| Crystal | Space group | Case | Functional | Result | measured |
|---|---|---|---|---|---|
| Ga2CaH2 | #164 | - | LAK | near-Fermi-level density of states (DOS, window half-width ≈ 0.2 eV) 0.043 states/eV per atom | - |
| SnMn2Fe | #225 | - | PET-OMat-S (machine-learned potential) | lowest zone-center optical phonon frequency (negative if imaginary) 181.8 cm^-1 | - |
| Ba2ZrSnO6 | P4/mmm | - | HSE06@PBE | theoretical direct gap E_g,dir 3.879 eV | BaZr0.5Sn0.5O3 (alloy, Pm-3m): band gap 4.2 eV (UV-vis diffuse reflectance at room temperature) |
| Cd7S5Se2 | R3m | -1.5% biaxial strain in the (0001) plane | Stillinger-Weber (force field) | strain energy E_s 4.877 meV atom⁻¹; mean in-plane normal stress in the tension-positive convention -2.061 GPa | - |